rVV10 run on B₂O₆U [C2], isolated sheet, N = 3 layers finished: cleavage energy = 0.44 J/m²
PET-OMat-S (machine-learned potential) run on Cu₂MnSe₄Si [I-42m], Sb-for-Si substitution (SbSi), 1 of 4 replaced finished: energy of substitution = 1.13 eV
hybrid DFT (HSE06) run on BaBi₂In₃(001) [C2/m], 7.9 Å thick layer (remark: doubtful) finished: DOS within ~0.2 eV of E_F = 0.292 states/eV per atom
optB86b-vdW run on NiCu7 [P2/m], neutral Cu vacancy (site 3 of 5), 32-atom cell finished: DOS within ~0.4 eV of E_F = 0.474 states/eV per atom
r2SCAN+SOC run on Ba₃LaS₄(010) [P2/c], 8.7 Å thick layer finished: DOS within ~0.2 eV of E_F = 0.417 states/eV per atom
PBEsol+DMFT run on Fe₇Pt₆ [R-3m] finished: long-time d-shell moment in the paramagnet (maximum over sites) = 2.183 μB, largest unscreened (instantaneous) d-shell local moment = 2.570 μB
PET-OMAD-S (machine-learned potential) run on Ag₃Cu [P4/nmm] finished: ΔH_f = 0.03 eV per atom
rev-vdW-DF2 run on Al₂Ga₂InSb₅ [Cm] finished: calculated gap between the highest occupied and lowest unoccupied levels = 0.174 eV
hybrid DFT (HSE06) run on LaYMg4Cd2 [P4/mmm] finished: calculated VBM–CBM gap = 0.00 eV
r2SCAN+rVV10 run on Bi₂GeTe₄ [R-3m] finished: calculated width of the largest electronic gap close to E_F = 0.826 eV, calculated gap between the highest occupied and lowest unoccupied levels = 0.826 eV [expt.: band gap 0.2 eV]
LMBJ run on 3R-MoS₂ [R3m], Rh-for-Mo substitution (RhMo), 5% Rh-doped finished: total magnetic moment per cell = 3 μB, largest local magnetic moment (spin contribution) = 0.522 μB
DFT (r2SCAN) run on TaMo3S4Te4 [Pm] finished: DOS within ~0.4 eV of E_F = 0.290 states/eV per atom
LDA+SOC run on lacunar spinel GeSe₈V₄(001), 5.0 Å thick layer (remark: doubtful) finished: vacuum work function = 4.99 eV
hybrid DFT (HSE06) run on InIrY₂ [P4/mmm], Cd-for-In substitution (CdIn), 1 of 8 replaced finished: DOS within ~0.4 eV of E_F = 0.449 states/eV per atom
rev-vdW-DF2 run on CuPt₂(010) [Cmcm], 11.5 Å thick layer finished: DOS within ~0.2 eV of E_F = 1.458 states/eV per atom
r2SCAN+SOC run on Sr2MgAu [P4/mmm] (remark: doubtful: it includes the strain energy of another functional's geometry) finished: ΔH_f = -0.40 eV per atom
PET-MAD-S 1.6 (machine-learned potential) run on AuBaGa₂(001) [Cmcm], 10.8 Å thick layer finished: surface formation energy = 0.70 J/m²
WC run on Ag₅Mg₆Sn [Immm] finished: DOS within ~0.4 eV of E_F = 0.266 states/eV per atom
revPBE0 run on KNaO₆Ru₂ [C2/c] (remark: not the ground state) finished: calculated width of the largest electronic gap close to E_F = 3.130 eV, calculated gap between the highest occupied and lowest unoccupied levels = 3.130 eV, largest local magnetic moment (spin contribution) = 0.489 μB
r2SCAN+D3(BJ) run on Nb3VTe8 [R-3m], sheet, 3 layers (remark: not the ground state; doubtful) finished: vacuum work function = 4.80 eV
MS-PBEl run on PuBi [Fm-3m] (remark: not the ground state; doubtful: it includes the strain energy of another functional's geometry) finished: ΔH_f = -0.44 eV per atom [expt.: formation enthalpy -117 kJ/mol (298 K)]
DFT (r2SCAN) run on AgGeP₃Si(010) [Cm], 7.5 Å thick layer finished: ionisation energy = 5.41 eV
WC run on Nb2Rh2InSb [I-42d] (remark: doubtful: the gap is so narrow that the bands may be inverted) finished: directional harmonic mean hole mass ⟨1/m_h*⟩⁻¹ = 0.235 m0
DFT (r2SCAN) run on N₂SiSnTi₄ [P-6m2] finished: a-axis length = 3.048 Å, lattice parameter c = 13.20 Å
r2SCAN+D3(BJ) run on HfNW(11-20) [P3m1], 7.8 Å thick layer finished: surface formation energy = 2.86 J/m²
DFT (PBEsol) run on CaY3Ni8 [Cm], Zn substituting for Ni (site 3 of 4), 1 in 24 finished: DOS within ~0.4 eV of E_F = 0.718 states/eV per atom
DFT (r2SCAN) run on V2AgGa [P21/m] finished: density = 7.868 g/cm3, ⟨d_NN⟩ = 2.567 Å, a-axis length = 4.266 Å, lattice parameter b = 3.123 Å, lattice parameter c = 8.885 Å, angle β between the conventional lattice vectors a and c = 94.81 degrees
DFT (PBEsol) run on cubic BaNbO₃, Cl-for-O substitution (ClO), 1 of 24 replaced finished: energy of substitution = 4.55 eV
DFT (r2SCAN) run on C₂P₂Ti₃V [P3m1], Nb-for-vanadium substitution (Nb_V), 1 of 4 replaced finished: a-axis length = 3.170 Å, lattice parameter c = 11.34 Å, average of the 3 shortest interatomic distances from the doping site = 2.194 Å, ΔV/V (per-atom volumes) = 1.530 %
r2SCAN+rVV10 run on GaIn₃S₃Se [Pm], Si-for-In substitution (SiIn) (next to 1 In and 3 S), 1 of 12 replaced finished: energy of substitution = 1.68 eV
DFT (LDA) run on TiFeSi [Pnma], neutral Fe vacancy, 24-atom cell, from the pure elements (remark: doubtful: it includes the strain energy of another functional's geometry) finished: E_form = 2.38 eV
DFT (r2SCAN) run on Hf₄N₃Zn [P6₃/mmc], Cd-for-Zn substitution (CdZn), 1 of 6 replaced finished: DOS within ~0.4 eV of E_F = 0.318 states/eV per atom